compound, symmetry, case, theory, remark, result, observed
SrRu2O6, P-31m, -, "harmonic phonons in HSE06 (as a correction to r2SCAN's, with PBEsol+U's Born charges)", -, mean phonon frequency by HSE06 368 cm⁻¹; zero-point energy by HSE06 68.5 meV per atom; lowest phonon among the waves that double the cell (negative if imaginary) by HSE06 55 cm⁻¹; top of the phonon spectrum by HSE06 707 cm⁻¹; root-mean-square displacement of O along one axis at 0 K by HSE06 0.056 Å; mean force constant of O by HSE06 216 N/m, -
In3AlP4, I-42m, -, HSE06, -, volume 24 Å³/atom, -
B20 RuGe, P213, -, HSE06, -, lattice thermal conductivity along a at 300 K by the Boltzmann equation in HSE06 11.69 W/(m K); lattice thermal conductivity along b at 300 K by the Boltzmann equation in HSE06 11.69 W/(m K); lattice thermal conductivity along c at 300 K by the Boltzmann equation in HSE06 11.69 W/(m K); free path beyond which half of the heat is carried at 300 K by the Boltzmann equation in HSE06 40.7 nm; mean lattice thermal conductivity with one isotope of each element at 300 K by the Boltzmann equation in HSE06 12.41 W/(m K); share of the heat-carrying phonons' scattering that is by four-phonon collisions at 300 K by the Boltzmann equation in HSE06 3.4 %, -
Ni3Cu4Zn, P4mm, -, r²SCAN, -, root-mean-square Fermi velocity 3.58 10⁵ m/s; plasma frequency along a 4.92 eV; plasma frequency along b 4.92 eV; plasma frequency along c 4.86 eV, -
silver zinc tin sulfide, I-42m, temperature: 300, HSE06, -, lattice thermal conductivity in its best direction at 300 K by the Boltzmann equation in HSE06 2.30 W/(m K); mean lattice thermal conductivity with one isotope of each element at 300 K by the Boltzmann equation in HSE06 2.11 W/(m K); share of the heat-carrying phonons' scattering that is by four-phonon collisions at 300 K by the Boltzmann equation in HSE06 29.1 %; free path beyond which half of the heat is carried at 300 K by the Boltzmann equation in HSE06 25.2 nm; lattice thermal conductivity along a at 300 K by the Boltzmann equation in HSE06 2.30 W/(m K); lattice thermal conductivity along b at 300 K by the Boltzmann equation in HSE06 2.30 W/(m K), -
ordered Hf0.5Ti0.5B2, P6/mmm, -, r²SCAN, -, ratio of the second-greatest to the greatest of the three principal plasma energies 1; share of sunlight that a flat surface absorbs 43 %; transmittance of daylight through a film 200 nm thick 0.00 %; plasmonic quality −ε1/ε2 at 555 nm 0.00; reflectance at 555 nm 54 %; contrast of the reflectance between polarisations at 555 nm 1 points, -
Mo7Tc, P4/mmm, -, linear response in PBEsol, -, electron-phonon coupling λ 0.83, -
Na2Mg(CO3)2, R-3, -, rev-vdW-DF2, -, density 2.73 g/cm³; energy above competing phases -8 meV/atom, "density = 2.74 g/cm³ (eitelite, X-ray density)"
B20 iron germanide, -, -, PBEsol, -, net moment 0.5 μB/atom, "saturation moment per atom = 0.5 μB (B20, bulk, field-saturated helimagnet)"
HgIn2S4, Fd-3m, (110) surface, r²SCAN, may be polar, surface energy 0.5 J/m2, -
Ti4ZnBi2, I4/mcm, "wavelength: 555, thickness: 200", PBEsol, -, yellowness b* 1; chroma C* 1; share of sunlight that a flat surface absorbs 48 %; transmittance of daylight through a film 200 nm thick 0.00 %; width of the hyperbolic range of photon energy 0.00 eV; contrast of the reflectance between polarisations at 555 nm 1 points, -
λ-lanthanum borate, -, -, r²SCAN, -, energy of formation -3.3 eV/atom, -
DyNbO4, I41/a, -, HSE06, 4f levels left out, calculated band gap 5.6 eV, "DyNbO4 (monoclinic fergusonite, C2/c): band gap = 4.93 eV (powder, UV-vis diffuse reflectance)"
Sc2MgRh5B2, P4/mbm, -, "r2SCAN, with independent particles", -, film's extinction coefficient k at 193 nm 2.04; film's refractive index n at 193 nm 1.42, -
Tl3AlCl6, Cmc21, (130) slab, r2SCAN+rVV10, -, surface energy 0.1 J/m2, -
Ag4GeTe4, P21/c, -, r²SCAN, -, net moment 0.0 μB/atom, -
Tb3Co2Ge3, Cmcm, -, "r2SCAN, with independent particles", -, film's extinction coefficient k at 365 nm 2.22; film's refractive index n at 365 nm 2.68, -
Zr2Co2Pb, P4/mbm, -, "r2SCAN, from the Fermi surface", -, mean plasma frequency 2.65 eV, -
phosphorus, Pm-3m, -, r2SCAN+rVV10, -, volume 14 Å³/atom, "P (Cmce): volume = 19.03 Å³/atom (293 K, diffraction)"
Sc5Sb2, Cmcm, -, r2SCAN+rVV10, the magnetic order is undecided, largest atomic moment 0.30 μB; magnetisation 0.03 T; size of the spin polarisation at Fermi level 12 %; lead of parallel spins over the best other order -1 meV per magnetic atom, -
RhPBr2, P3m1, -, HSE06+D3, -, calculated least direct gap 2.80 eV; density 5.77 g/cm³; energy above competing phases 6 meV/atom, -
MgZn2, I41/amd, -, r²SCAN, -, bulk modulus 64 GPa, "MgZn2 (C14, P63/mmc): bulk modulus = 59.4 GPa"
Sr3GaN3, P63/m, -, Boltzmann equation in the hybrid HSE06, -, "share of the lattice thermal conductivity that is tunnelling between modes at 300 K by the Boltzmann equation in HSE06 4.60 %; ratio of the best direction's lattice thermal conductivity to the worst's at 300 K by the Boltzmann equation in HSE06 1.54; lattice thermal conductivity in its worst direction at 300 K by the Boltzmann equation in HSE06 4.13 W/(m K); mean width of the phonons, as a share of their frequency, at 300 K by the Boltzmann equation in HSE06 2.37 %; mean lattice thermal conductivity in HSE06 at 300 K 4.9 W/(m K)", -
Sr3CaN2Cl2, Cm, -, HSE06 with spin-orbit coupling, -, valley splitting of the valence edge in HSE06 0.000 meV; share of Rashba's pattern in the conduction edge's spins in HSE06 0.00 %; share of Rashba's pattern in the valence edge's spins in HSE06 0.00 %, -
Fe5B2, C2/c, (100) slab, r²SCAN, -, surface energy 2.6 J/m2, -
ordered Cd0.2Zn0.8Se, I-4m2, "temperature: 300, mass of: Cd, mass: 300.0", "Boltzmann equation in r2SCAN, with Cd's mass set to 300", -, "share of the lattice thermal conductivity that is tunnelling between modes at 300 K by the Boltzmann equation in r2SCAN, with one element's mass changed 1.86 %; share of the heat-carrying phonons' scattering that is by four-phonon collisions at 300 K by the Boltzmann equation in r2SCAN, with one element's mass changed 15.6 %; free path beyond which half of the heat is carried at 300 K by the Boltzmann equation in r2SCAN, with one element's mass changed 51.6 nm; lattice thermal conductivity along a at 300 K by the Boltzmann equation in r2SCAN, with one element's mass changed 6.59 W/(m K); lattice thermal conductivity along b at 300 K by the Boltzmann equation in r2SCAN, with one element's mass changed 6.59 W/(m K); lattice thermal conductivity along c at 300 K by the Boltzmann equation in r2SCAN, with one element's mass changed 3.22 W/(m K)", -
Lu3Os3Ga8Sb, Pm-3m, -, HSE06, -, calculated band gap 0.0 eV, -
D023 hafnium trialuminide, -, -, r²SCAN, -, net moment 0.0 μB/atom, -
BaSrFe4O8, P-31m, -, HSE06, -, free path beyond which half of the heat is carried at 300 K by the Boltzmann equation in HSE06 2.1 nm; share of the heat-carrying phonons' scattering that is by four-phonon collisions at 300 K by the Boltzmann equation in HSE06 27.0 %, -
RaVSe3, Cmc21, (110) slab, r²SCAN, -, surface energy 0.3 J/m2, -
In5As3Se3, Cm, (13-3) slab, r2SCAN+rVV10, -, surface energy 0.7 J/m2, -
InV3O8, P1, -, r2SCAN+U, -, density 4.41 g/cm³; energy above competing phases 88 meV/atom, -